Computed values

O5 Ta2 (010) (space group Pmmn), 19.7 Å thick film
functional: PBEsol
ionization potential (IP): 5.60 eV

S3 Ti1, neutral sulfur vacancy (V_S) (3-fold site) in a sheet, 32-atom simulation cell
functional: PBEsol
remark: doubtful
ionization potential (IP): 5.51 eV

Pt1 S2 (space group P-3m1), ultrathin sheet, thickness of 4 layers
functional: PBE+D3(BJ)
ionization potential (IP): 5.30 eV

zinc-blende Si0.5Ge0.5 (110), H-passivated thin film, t = 4.0 Å
functional: optB86b-vdW
ionization potential (IP): 5.17 eV

Al1 Li1 O2 (001) (space group P4_12_12), 7.8 Å thick film
functional: PBEsol
ionization potential (IP): 6.34 eV

MgSnN2 (space group R3m), (11-20) surface, 5.1 Å film
functional: PBEsol
ionization potential (IP): 4.96 eV

In1 S2 Se2 Ta1 (001) (space group P2_1/c), 9.5 Å thick film
functional: r2SCAN
ionization potential (IP): 5.09 eV

ordered Ga0.5Al0.5As (11-20) (space group P3m1), 12.0 Å thick film
functional: r2SCAN
ionization potential (IP): 5.46 eV

In5GaTe4Se2, sheet
functional: SCAN
ionization potential (IP): 5.69 eV

Ge2 Sn1 Te3 (010) (space group Cm), 8.5 Å thick film
functional: PBEsol
ionization potential (IP): 4.54 eV

ordered InAs0.5Sb0.5 (100) (space group Pmn2_1), 9.1 Å thick film
functional: PBE
ionization potential (IP): 4.74 eV

ZrSiC2 (space group P3m1), (11-20) surface, 8.2 Å film
functional: rev-vdW-DF2
remark: doubtful: the cells may differ in a second way, such as a distortion that only some of them made, so their differences needn't come from the stated change
ionization potential (IP): 3.81 eV

GaSb-I (110), 4.3 Å thick film
functional: SCAN
ionization potential (IP): 4.91 eV
lab value: ionisation energy = 4.91 eV ((110) face)

Ge1 O4 Ti1 (010) (space group Cmmm), 12.9 Å thick film
functional: r2SCAN+rVV10
ionization potential (IP): 8.13 eV

Cd1 Hg1 Te3 Zn1 (010) (space group Imm2), 6.7 Å thick film
functional: WC
ionization potential (IP): 5.08 eV

Al1 Ga1 O3 (010) (space group Cc), 5.6 Å thick film
functional: HSE06@PBE
ionization potential (IP): 8.41 eV

rhombohedral CrCl3 (space group R-3), ultrathin sheet, thickness of 2 layers
functional: r2SCAN+rVV10
ionization potential (IP): 7.37 eV

ordered Si0.5Ge0.5O2 (110) (space group I4_1md), 4.3 Å thick film
functional: PBE
ionization potential (IP): 8.90 eV

Ag3 P1 S4 (100) (space group Pmn2_1), 15.1 Å thick film
functional: LAK
ionization potential (IP): 5.87 eV

rutile-type SiO2 (110), 8.9 Å thick film
functional: PBE
ionization potential (IP): 7.70 eV
lab value: SiO2 (amorphous): ionisation energy = 9.4 eV

Li9Bi2Sb (space group Immm), (001) surface, 14.0 Å film
functional: PBEsol
ionization potential (IP): 3.88 eV

rhombohedral Bi (space group R-3m), (11-20) surface, 6.9 Å film
functional: PBE
ionization potential (IP): 4.45 eV

ordered Cs0.5Rb0.5Cl (110) (space group P4/mmm), 13.5 Å thick film
functional: PBE+D3(BJ)
ionization potential (IP): 5.74 eV

La1 O1 Sb1 Zn1 (100) (space group P4/nmm), 8.4 Å thick film
functional: optB88-vdW
ionization potential (IP): 2.94 eV